DFT results

We ran PET-OMAD-S (machine-learned potential) on CdSiPSb [R3m, No. 160] and found that its elastic constant C11 is 28.97 GPa, its elastic constant C12 is 74.88 GPa, its elastic constant C13 is 47.08 GPa, its elastic constant C33 is 104.2 GPa and its elastic constant C44 is 16.53 GPa.
We ran optB86b-vdW on C14 Laves phase MgZn2 (remark: doubtful) and found that its density of states within about 0.4 eV of the Fermi level is 0.270 states/eV per atom.
We ran DFT-r2SCAN on Ta10Ge3Si3 [Fmm2] (+1% uniaxial strain along [100]) and found that its computed band gap is 0.00 eV.
When AgLi3H8N4 [I-4, No. 82] is calculated with DFT-PBEsol, the density is 2.427 g/cm³, the mean distance to the nearest neighbour is 1.309 Å, the lattice constant a is 4.875 Å, the lattice constant c is 11.10 Å and the mean distance from the Ag site to its 14 nearest neighbours is 2.568 Å.
We ran DFT-PBEsol on Ta2CoCu [P4/mmm, No. 123] and found that its density is 14.38 g/cm³, its mean distance to the nearest neighbour is 2.688 Å, its lattice constant a is 3.870 Å, its lattice constant c is 3.733 Å and its mean distance from the Ta site to its 8 nearest neighbours is 2.688 Å.
We ran DFT-PBE on Ba2CuS3 [P-6, No. 174] and found that its volume is 35.6 Å³ per atom.
When Sb2S3 [C2/m, No. 12] is calculated with DFT (LDA), the computed band gap is 0.42 eV. Measurements on Sb2S3 (antimonite, Pnma) find a band gap of 1.7 eV.
When Nb4CrCN4 [R3m, No. 160] is calculated with DFT-PBE, the net moment is 0.22 μB per atom.
We ran DFT-PBE on Zr3Si5C8 [P-4] (+1.5% biaxial strain in the (100) plane) and found that its computed band gap is 0.37 eV.
When ordered Zr0.5Ti0.5S1.5Se0.5 [P3m1, No. 156] is calculated with rev-vdW-DF2, the volume is 21.2 Å³ per atom.
When HfSSe [P21/m, No. 11] (-0.8% uniaxial strain parallel to [001]) is calculated with PBE+D3(BJ), the computed smallest direct gap is 0.720 eV.
We ran PW91 on Cs5SeCl3 [P-62m, No. 189] and found that its mean electron mass is 0.62 electron masses.
We ran DFT (LDA) on AgIn2 [R3m, No. 160] and found that its volume is 21.2 Å³ per atom. When AgIn2 (I4/mcm) is measured, the volume is 22.17 Å³/atom (diffraction).
When Li2TaOsO6 [R3, No. 146] is calculated with MACE-MPA-0 (machine-learned potential), the lowest optical phonon at the zone centre (negative if imaginary) is 144.6 cm⁻¹.
When InCrO3 [Pna21, No. 33] (AFM stacking of FM (001) layers) is calculated with DFT-PBE, the volume is 10.8 Å³ per atom.
When LiCaSn [P63/mmc, No. 194] is calculated with PET-OMAD-S (machine-learned potential), the elastic constant C11 is 44.57 GPa, the elastic constant C12 is 50.69 GPa, the elastic constant C13 is 2.20 GPa, the elastic constant C33 is 101.4 GPa and the elastic constant C44 is 13.05 GPa.
When W4Mo3 [Fmmm, No. 69] (biaxially strained by +0.5% in the (001) plane) is calculated with LAK, the volume is 16.5 Å³ per atom.
When tetragonal CsO2 (at 0.5 GPa) is calculated with DFT-PBE, the lattice constant a is 4.421 Å, the lattice constant c is 7.296 Å, the density is 3.840 g/cm³, the mean distance to the nearest neighbour is 1.891 Å, the shortest distance from Cs to its first shell of neighbours is 2.973 Å and the longest distance from Cs to its first shell of neighbours is 3.198 Å. When CsO2 (CaC2 type, I4/mmm) at ambient pressure is measured, a = 6.29 Å (larger face-centred tetragonal cell). When CsO2 (tetragonal, I4/mmm) at ambient pressure is measured, the density is 3.77 g/cm³ (298 K).
When HfWN2 [C2/m, No. 12] is calculated with LAK, the density of states within about 0.4 eV of the Fermi level is 0.296 states/eV per atom.
We ran DFT-PBEsol on AlB2N2P [P3m1] (remark: without LO-TO splitting) and found that its top optical phonon is 980 cm⁻¹.
When Hf2Ti2AlN3 [P-3m1, No. 164] (at 4 GPa) is calculated with PW91, the computed band gap is 0.00 eV.
We ran PW91 on InAlO3 [Cm] (-0.75% uniaxial strain along [001]) and found that its mean electron mass is 0.25 electron masses.
When Hg2MnNiF10 [P21/c, No. 14] is calculated with PBE+U, the largest spin moment on one atom is 3.030 μB.
We ran optB88-vdW on cubic PbZrO3 [Pm-3m] and found that its bulk modulus is 161 GPa. Experimentally, PbZrO3 (orthorhombic perovskite, Pbam) has a bulk modulus of 154 GPa.
When α-WO3 [P4/nmm, No. 129] is calculated with DFT-PBEsol, the lattice constant a is 5.338 Å, the lattice constant c is 3.913 Å, the density is 6.905 g/cm³ and the mean distance to the nearest neighbour is 1.837 Å. Measurements on it find a = 5.25, c = 3.915 Å (tetragonal, above 700 °C). Measurements on WO3 (P21/c) find a density of 7.16 g/cm³.
When K2NiF4-type Ba2ZrS4 (biaxially strained by -0.5% in the (001) plane) is calculated with DFT-PBEsol (remark: without LO-TO splitting), the top optical phonon is 378 cm⁻¹.
When GeSi9 [R3m] (+3% biaxial strain in the (0001) plane) is calculated with Tersoff (force field), the volume is 21.2 Å³ per atom.
We ran optB88-vdW on a sheet of WSe2 (remark: without LO-TO splitting) and found that its top optical phonon is 296 cm⁻¹.
We ran GFN1-xTB (tight binding) on Co2PtNiSi4 [Pm, No. 6] (-2.4% uniaxial strain parallel to [010]) (remark: doubtful: it relaxed to a cell whose proportions differ from the given one's by over 8%) and found that its volume is 13.6 Å³ per atom.
We ran DFT (LDA) on MgTiO3 [P4mm, No. 99] and found that its density is 3.404 g/cm³, its mean distance to the nearest neighbour is 1.866 Å, its lattice constant a is 3.667 Å, its lattice constant c is 4.359 Å and its mean distance from the Ti site to its 5 nearest neighbours is 1.882 Å. As measured, MgTiO3 (geikielite, R-3) has a density of 3.895 g/cm³ (299 K, X-ray cell volume).
We ran WC on ordered Sc0.8Al0.2N [R-3m, No. 166] (+2.4% (0001) biaxial strain, out-of-plane dimension fixed) (remark: doubtful: the gap is so narrow that the bands may be crossed or inverted) and found that its computed smallest direct gap is 1.306 eV.
When PdTe2 [P-3m1] (at 4 GPa) is calculated with PET-MAD-S 1.6 (machine-learned potential), the volume is 23.5 Å³ per atom. In the lab, PdTe2 (P-3m1) at ambient pressure shows a volume of 23.90 Å³/atom (113 K, diffraction).